Calculated properties

When MgSc2Co [#123] is calculated with r2SCAN, the elastic constant C12 is 26.66 GPa, the elastic constant C13 is 40.86 GPa, the elastic constant C33 is 89.93 GPa, the elastic constant C44 is 57.87 GPa, the largest spin moment on one atom is 1.440 μB and the Poisson's ratio (Hill average) is 0.221.
When GdNiO2 [P4/mmm] is calculated with PBEsol, the elastic constant C12 is 170.4 GPa, the elastic constant C13 is 72.13 GPa, the elastic constant C33 is 266.8 GPa, the elastic constant C44 is 50.61 GPa, the largest spin moment on one atom is 6.850 μB and the Poisson's ratio (Hill average) is 0.304.
We ran PBEsol on CrNiSn [#216] (remark: not the ground state) and found that its elastic constant C12 is 86.01 GPa, its elastic constant C44 is 45.20 GPa, its largest spin moment on one atom is 2.264 μB, its Poisson's ratio (Hill average) is 0.327, its longitudinal speed of sound in a polycrystal is 4.750 km/s and its transverse speed of sound in a polycrystal is 2.410 km/s.
When MgMnCoPt [F-43m] is calculated with r2SCAN, the elastic constant C12 is 93.10 GPa, the elastic constant C44 is 89.67 GPa, the largest spin moment on one atom is 3.768 μB, the Poisson's ratio (Hill average) is 0.283, the longitudinal speed of sound in a polycrystal is 4.390 km/s and the transverse speed of sound in a polycrystal is 2.415 km/s.
When NpP [#225] is calculated with LDA, the elastic constant C12 is 10.38 GPa, the elastic constant C44 is 18.52 GPa, the largest spin moment on one atom is 3.029 μB and the Poisson's ratio (Hill average) is 0.303. Measurements on it find an ordered moment of 2.2 μB (for Np).
When FeCu3 [#139] is calculated with PBEsol, the elastic constant C12 is 133.6 GPa, the elastic constant C13 is 155.0 GPa, the elastic constant C33 is 200.6 GPa, the elastic constant C44 is 112.8 GPa, the largest spin moment on one atom is 2.686 μB and the Poisson's ratio (Hill average) is 0.332.
We ran PBEsol on MnPtCoAl [F-43m] and found that its elastic constant C12 is 173.1 GPa, its elastic constant C44 is 125.4 GPa, its largest spin moment on one atom is 3.386 μB, its Poisson's ratio (Hill average) is 0.319, its longitudinal speed of sound in a polycrystal is 5.402 km/s and its transverse speed of sound in a polycrystal is 2.784 km/s.
When UCoSb [#216] is calculated with BEEF-vdW (remark: doubtful), the elastic constant C12 is 47.26 GPa, the elastic constant C44 is 29.09 GPa, the largest spin moment on one atom is 2.273 μB, the Poisson's ratio (Hill average) is 0.308, the longitudinal speed of sound in a polycrystal is 3.838 km/s and the transverse speed of sound in a polycrystal is 2.021 km/s.
When TiAg3 [#139] is calculated with LDA, the elastic constant C12 is 111.2 GPa, the elastic constant C13 is 136.9 GPa, the elastic constant C33 is 161.5 GPa, the elastic constant C44 is 89.29 GPa, the Poisson's ratio (Hill average) is 0.366 and the longitudinal speed of sound in a polycrystal is 4.563 km/s.
When KFeO3 [#221] is calculated with PBEsol (remark: doubtful), the elastic constant C12 is 63.86 GPa.
When MnAl2 [P4/mmm] (on the lattice of MnGa2) is calculated with optPBE-vdW, the elastic constant C12 is -1.03 GPa, the elastic constant C13 is 37.54 GPa, the elastic constant C33 is 297.5 GPa, the elastic constant C44 is 66.78 GPa, the largest spin moment on one atom is 1.506 μB and the Poisson's ratio (Hill average) is 0.205.
When Rh2CoPtAl4 [#166] is calculated with PBEsol, the elastic constant C12 is 152.7 GPa, the elastic constant C13 is 126.1 GPa, the elastic constant C33 is 353.5 GPa, the elastic constant C44 is 48.90 GPa, the Poisson's ratio (Hill average) is 0.371 and the longitudinal speed of sound in a polycrystal is 5.533 km/s.
When CdFeIr2 [#225] is calculated with PBEsol, the elastic constant C12 is 213.2 GPa, the elastic constant C44 is 111.2 GPa, the largest spin moment on one atom is 3.165 μB, the Poisson's ratio (Hill average) is 0.374, the longitudinal speed of sound in a polycrystal is 4.503 km/s and the transverse speed of sound in a polycrystal is 2.020 km/s.
We ran PBEsol on MgCo2Cd [#123] (remark: not the ground state) and found that its elastic constant C12 is 116.5 GPa, its elastic constant C13 is 94.62 GPa, its elastic constant C33 is 138.3 GPa, its elastic constant C44 is 78.43 GPa, its largest spin moment on one atom is 1.247 μB and its Poisson's ratio (Hill average) is 0.342.
We ran r2SCAN on FeIr3 [I4/mmm] and found that its elastic constant C12 is 247.6 GPa, its elastic constant C13 is 224.3 GPa, its elastic constant C33 is 491.8 GPa, its elastic constant C44 is 211.2 GPa, its largest spin moment on one atom is 3.222 μB and its Poisson's ratio (Hill average) is 0.272.
When MnB2 [#191] (on the lattice of NbB2) is calculated with PBEsol, the elastic constant C12 is 100.4 GPa, the elastic constant C13 is -37.64 GPa, the elastic constant C33 is 30.89 GPa, the elastic constant C44 is 30.33 GPa, the largest spin moment on one atom is 2.832 μB and the Poisson's ratio (Hill average) is 0.071. In the lab, unstrained MnB2 (P6/mmm) shows an ordered moment of 2.6 μB (for Mn, 77 K).